r2SCAN+rVV10 gives a chemically disordered alloy of CdSnAs₀.₂P₁.₈ (I-42d) a volume of 25.5 Å³ per atom.
r2SCAN predicts that A-type Y2O3 (P-3m1) has a volume of 13.5 Å³ per atom. Experimentally, Y2O3 (Ia-3) has a volume of 14.87 Å³/atom (diffraction).
r2SCAN+rVV10 gives Ge8Te7Se (R3m) a volume of 26.8 Å³ per atom.
r2SCAN+U gives a chemically disordered alloy of V₂.₂₅Ti₀.₇₅O₅ (P-1) (remark: The cell didn't keep the structure that is given, since the atoms of one kind of site moved 0.08 Å together, so its values are those of a distorted form) a volume of 10.5 Å³ per atom.
r2SCAN+U predicts that Cu2Fe2Ge4O13 (P21/m) has a volume of 12.0 Å³ per atom. When it is measured, the volume is 11.88 Å³/atom (diffraction).
r2SCAN+rVV10 predicts that Ba₂NiZn (Amm2) has a volume of 32.6 Å³ per atom.
r2SCAN+U gives weberite-type Ag₂NiGaF₇ a volume of 13.0 Å³ per atom.
r2SCAN gives a chemically disordered alloy of ZnSn₀.₆₂₅Ge₀.₃₇₅P₂ (I-42d) a volume of 21.6 Å³ per atom.
r2SCAN gives a random alloy of YNb0.9Ta0.1O4 (C2/c) a volume of 12.3 Å³ per atom.
r2SCAN gives a chemically disordered alloy of RuSi₀.₇₃₃Zr₀.₂₆₇ (Pm-3m) a volume of 13.7 Å³ per atom.
r2SCAN+rVV10 predicts that 1T-NbSe2 (P-3m1) has a volume of 22.0 Å³ per atom. When NbSe2 (P-6m2) is measured, the volume is 21.56 Å³/atom (diffraction).
r2SCAN gives Mn₃V(PO₄)₆ (R3) a volume of 12.0 Å³ per atom.